Computed values

- cerium gallate (CeGaO3) in No. 62, (001) slab, 8.1 Å film: optPBE-vdW work function 3.6 eV
- barium silver antimonide BaAg4Sb2 in No. 136, (001) slab, 11.2 Å film: DFT (r2SCAN) mean distance to the nearest neighbour 2.871 Å, distance between the film's outermost nuclei 9.676 Å, shortest distance between two atoms 2.739 Å
- Zn8Se3Te5 in No. 8, neutral tellurium-site vacancy (V_Te) (site 5 of 5), 32-atom cell, from the pure elements: hybrid DFT (HSE06) (remark: doubtful: it includes the strain energy of another functional's geometry) formation energy 3.1 eV
- titanium copper gallium nitride Ti4CuGaN2 in No. 187: DFT (r2SCAN) formation energy -1.2 eV/atom
- yttrium scandium oxide YScO2 in No. 166: DFT (r2SCAN) lattice constant a 3.558 Å, lattice constant c 18.29 Å
- Ag8In3 in C2/m: DFT (PBEsol) formation energy -0.1 eV/atom
- sodium lanthanum chloride Na3LaCl6 in No. 148, (11-20) slab, 14.0 Å film: hybrid DFT (HSE06) ionization potential 7.9 eV
- Ga2NAs in No. 6, neutral arsenic-site vacancy (V_As) (site 3 of 3), 24-atom cell: r2SCAN+D3(BJ) density of states within about 0.4 eV of the Fermi level 0.129 states/eV per atom
- Al6C3N2 in No. 166, substitutional bromine on the carbon site (Br_C) (4-fold site), 1 in 9: hybrid DFT (HSE06) (remark: doubtful) calculated widest gap near the Fermi level 0.572 eV
- copper niobium oxide Cu2Nb8O21 in No. 12, substitutional germanium on the oxygen site (Ge_O) (site 3 of 8), 1 in 21: hybrid DFT (HSE06) calculated widest gap near the Fermi level 1.290 eV, calculated gap between filled and empty levels 1.290 eV [experiment: undoped Cu2Nb8O21 (C2/m): band gap 1.65 eV (powder, UV-vis diffuse reflectance)]
- Ca3MgPd8 intermetallic in No. 1, neutral calcium-site vacancy (V_Ca) (next to 3 Ca, 1 Mg and 12 Pd), 36-atom cell, from the pure elements: MS0 (remark: doubtful: it includes the strain energy of another functional's geometry) formation energy 2.2 eV
- CuIn2AsS2 in No. 119, (100) slab, 4.1 Å film: DFT (r2SCAN) ionization potential 5.2 eV